Co4Fe2AlGe (space group P4/nmm)
functional: PET-OMat-S (machine-learned potential)
remark: without LO-TO splitting
maximum zone-center phonon frequency (no LO-TO splitting): 352 cm-1

O2Ti(B), at p = 2 GPa
functional: PET-OMat-S (machine-learned potential)
remark: without LO-TO splitting
maximum zone-center phonon frequency (no LO-TO splitting): 833 cm-1
experiment: TiO2 (C2/m): highest zone-centre phonon = 857 cm⁻¹ (nanostructure, Raman spectroscopy)

In2AsSb (space group P3m1), at 1.5 GPa
functional: DFT (PBEsol)
remark: without LO-TO splitting
maximum zone-center phonon frequency (no LO-TO splitting): 213 cm-1

In2PAs (space group P-4m2), +2.25% shear strain between [001] and [100]
functional: DFT (PBE)
remark: without LO-TO splitting
maximum zone-center phonon frequency (no LO-TO splitting): 284 cm-1

TlAuP2 (space group R3m)
functional: PBE+D4
remark: without LO-TO splitting
maximum zone-center phonon frequency (no LO-TO splitting): 289 cm-1

ZrSi3Ge4 (space group P3m1)
functional: PET-MAD-S 1.6 (machine-learned potential)
remark: without LO-TO splitting
maximum zone-center phonon frequency (no LO-TO splitting): 475 cm-1

AsN3Sc4 (space group Cm, monoclinic)
functional: DFT (PBEsol)
remark: without LO-TO splitting
maximum zone-center phonon frequency (no LO-TO splitting): 590 cm-1

L10 CuNi (space group P4/mmm, tetragonal), -2.4% isotropic strain within the (001) plane
functional: PET-OMat-S (machine-learned potential)
remark: without LO-TO splitting
maximum zone-center phonon frequency (no LO-TO splitting): 281 cm-1

LiMg (space group P-6m2, hexagonal), +1.5% isotropic strain within the (10-10) plane
functional: DFT (PBE)
remark: without LO-TO splitting
maximum zone-center phonon frequency (no LO-TO splitting): 296 cm-1

AgBaBi (space group P-6m2, hexagonal)
functional: PET-MAD-S 1.6 (machine-learned potential)
remark: without LO-TO splitting
maximum zone-center phonon frequency (no LO-TO splitting): 134 cm-1

Br6CdRb2Sn (space group P4/mmm, tetragonal)
functional: PET-OMat-S (machine-learned potential)
remark: without LO-TO splitting
maximum zone-center phonon frequency (no LO-TO splitting): 143 cm-1

AlGaP2 (space group R3m, rhombohedral), constrained to the GaAlAs2 lattice
functional: PBE+D3(BJ)
remark: without LO-TO splitting
maximum zone-center phonon frequency (no LO-TO splitting): 381 cm-1

Pt3PdSiGe3 (space group Pm)
functional: PET-OMat-S (machine-learned potential)
remark: without LO-TO splitting
maximum zone-center phonon frequency (no LO-TO splitting): 351 cm-1

CaHf2O6Sr (space group P4/mmm, tetragonal)
functional: MACE-MPA-0 (machine-learned potential)
remark: without LO-TO splitting
maximum zone-center phonon frequency (no LO-TO splitting): 825 cm-1

LiNO2 (space group Imm2, orthorhombic)
functional: MACE-MPA-0+D3(BJ) (machine-learned potential)
remark: without LO-TO splitting
maximum zone-center phonon frequency (no LO-TO splitting): 1311 cm-1

LuO4Ta (space group P-4m2, tetragonal)
functional: DFT (PBEsol)
remark: without LO-TO splitting
maximum zone-center phonon frequency (no LO-TO splitting): 672 cm-1

Cd5S2Se2Te (space group I-4m2, tetragonal)
functional: DFT (PBE)
remark: without LO-TO splitting
maximum zone-center phonon frequency (no LO-TO splitting): 253 cm-1

HfN (space group P63/mmc, hexagonal), -3% isotropic strain within the (0001) plane
functional: DFT (r2SCAN)
remark: without LO-TO splitting
maximum zone-center phonon frequency (no LO-TO splitting): 658 cm-1

GeSi (space group I-4m2, tetragonal), +2% axial strain in the [110] direction
functional: DFT (r2SCAN)
remark: without LO-TO splitting
maximum zone-center phonon frequency (no LO-TO splitting): 473 cm-1
experiment: Si0.5Ge0.5 (diamond-type random alloy, Fd-3m): highest zone-centre phonon = 490 cm⁻¹ (film, 300 K, Raman scattering)

Al2Ga5N7 (space group R-3m, rhombohedral)
functional: PET-MAD-S 1.6 (machine-learned potential)
remark: without LO-TO splitting
maximum zone-center phonon frequency (no LO-TO splitting): 749 cm-1

InN6Sc4Y (space group Cm, monoclinic), [010]–[001] shear strain: +3.6%
functional: DFT (PBEsol)
remark: without LO-TO splitting
maximum zone-center phonon frequency (no LO-TO splitting): 640 cm-1

CdCu2SnTe4 (space group I-42m, tetragonal)
functional: DFT (PBEsol)
remark: without LO-TO splitting
maximum zone-center phonon frequency (no LO-TO splitting): 197 cm-1
experiment: highest zone-centre phonon = 196 cm⁻¹ (powder, Raman)

Ni3Sb (space group P63/mmc), +1.5% biaxial strain in the (0001) plane
functional: DFT (r2SCAN)
remark: without LO-TO splitting
maximum zone-center phonon frequency (no LO-TO splitting): 265 cm-1

OS4Sn5 (space group I4/mmm, tetragonal)
functional: MACE-MPA-0 (machine-learned potential)
remark: without LO-TO splitting
maximum zone-center phonon frequency (no LO-TO splitting): 242 cm-1

O3-NaScO2 (space group R-3m), +1.5% biaxial strain in the (0001) plane
functional: DFT (PBEsol)
remark: without LO-TO splitting
maximum zone-center phonon frequency (no LO-TO splitting): 514 cm-1

HfSi4Ta3 (space group Pmm2, orthorhombic)
functional: PET-MAD-S 1.6 (machine-learned potential)
remark: doubtful: it relaxed to a cell whose proportions differ from the given one's by over 8%; without LO-TO splitting
maximum zone-center phonon frequency (no LO-TO splitting): 422 cm-1

YAgOS (space group I-4m2)
functional: SevenNet-0 (machine-learned potential)
remark: without LO-TO splitting
maximum zone-center phonon frequency (no LO-TO splitting): 386 cm-1

Al6NbTi (space group P4/mmm, tetragonal)
functional: PET-OMat-S (machine-learned potential)
remark: without LO-TO splitting
maximum zone-center phonon frequency (no LO-TO splitting): 350 cm-1

AlSn (space group P63/mmc), on the lattice of GaSn
functional: DFT (PBE)
remark: without LO-TO splitting
maximum zone-center phonon frequency (no LO-TO splitting): 226 cm-1

wurtzite AlP, -2% axial strain in the [1-100] direction
functional: PET-OMAD-S (machine-learned potential)
remark: without LO-TO splitting
maximum zone-center phonon frequency (no LO-TO splitting): 438 cm-1

α-O3W (space group P4/nmm, tetragonal), +1.5% axial strain in the [001] direction
functional: PET-OMat-S (machine-learned potential)
remark: without LO-TO splitting
maximum zone-center phonon frequency (no LO-TO splitting): 992 cm-1

Ag6Cl8Zn (space group Fm-3m, cubic)
functional: GFN1-xTB (tight binding)
remark: without LO-TO splitting
maximum zone-center phonon frequency (no LO-TO splitting): 237 cm-1